First-principles data

## InAlN2 in P3m1
PET-OMat-S (machine-learned potential) results
B$_{0}$: 148 GPa

## monoclinic AlInScN$_{3}$ in P2$_{1}$/m, No. 11
DFT-PBEsol results
remark: doubtful
CBM effective mass: 0.59 mₑ

## brucite-type H$_{2}$NiO$_{2}$
HSE03 results
largest on-site spin moment: 1.726 Bohr magnetons
measured: ordered moment 2 μB (beta, brucite type, powder, for Ni, neutron diffraction)

## orthorhombic WNbS$_{4}$ in Pmma, No. 51, atomically thin sheet, 2 layers
rev-vdW-DF2 results
theoretical bandgap energy: 0.00 eV

## rock-salt BaS in Fm-3m
PBEsol+D3(BJ) results
theoretical largest spacing between adjacent energy levels near the Fermi level: 2.032 eV
theoretical highest occupied to lowest unoccupied eigenvalue gap: 2.032 eV
measured: band gap 3.78 eV (rock salt, indirect)

## (001)-oriented tetragonal AgCs$_{2}$F$_{4}$ surface, 7.4 Å film
DFT-PBE results
work function Φ: 4.09 eV

## tetragonal Pb$_{2}$SSe in P4/nmm, No. 129
DFT (r2SCAN) results
cell length a: 4.298 Å
lattice parameter c: 12.18 Å
density ρ: 7.758 g/cc
average nearest-neighbor distance ⟨d$_{NN}$⟩: 2.992 Å
minimum nearest-neighbour distance: 2.962 Å

## GeSi3 in P3m1, P substituting for Si (site 5 of 9), 1 in 27
hybrid DFT (HSE06) results
theoretical largest spacing between adjacent energy levels near the Fermi level: 0.755 eV
theoretical highest occupied to lowest unoccupied eigenvalue gap: 0.000 eV
largest on-site spin moment: 0.024 Bohr magnetons

## tetragonal PbSn$_{2}$La in P4/mmm, No. 123
PET-OMat-S (machine-learned potential) results
B$_{0}$: 51 GPa

## (0001)-oriented hcp silver surface in P6$_{3}$/mmc, No. 194, 14.1 Å film
DFT (LDA) results
work function Φ: 4.92 eV
measured: Ag (phase not stated): work function 4.64 eV (one particular crystal face)

## Cs2Au2Br3Cl3 in Fmm2, (110) surface, 16.1 Å film
PET-OMAD-S (machine-learned potential) results
E$_{surf}$: 0.08 J m⁻²

## monoclinic V$_{3}$Al$_{3}$C$_{4}$O$_{4}$ in Pm, No. 6, F$_{\mathrm{O}}$ center (next to 3 V), 25% F
DFT-PBE results
cell length a: 7.523 Å
lattice parameter b: 3.284 Å
lattice parameter c: 7.961 Å
mean dopant-site bond length (CN = 3): 2.059 Å
ΔV$_{atom}$/V$_{atom}$: 1.113 %

## In3Ga2P3As2 in R3m
r2SCAN+D3(BJ) results
theoretical lowest direct bandgap: 0.531 eV

## 2H-silver aluminate, neutral Al$_{\mathrm{Ag}}$ center, 32-atom cell, from the pure elements
TPSS results
remark: doubtful: it includes the strain energy of another functional's geometry
formation energy: -1.09 eV

## (110)-oriented cubic zinc telluride surface, 15.0 Å film
PET-OMAD-S (machine-learned potential) results
E$_{surf}$: 0.32 J m⁻²
measured: surface energy 0.56 J/m² ((110) face, fracture energy, fracture experiments)

## rhombohedral Al$_{2}$NP in R$\bar{3}$m, No. 166
PET-OMat-S (machine-learned potential) results
C$_{44}$: 89.95 GPa
Hill-averaged Poisson ratio: 0.337
aggregate compressional wave velocity V$_{P}$: 7.987 km/s
isotropic aggregate V$_{S}$: 3.961 km/s
θ$_{D}$ from the mean sound velocity: 578.2 K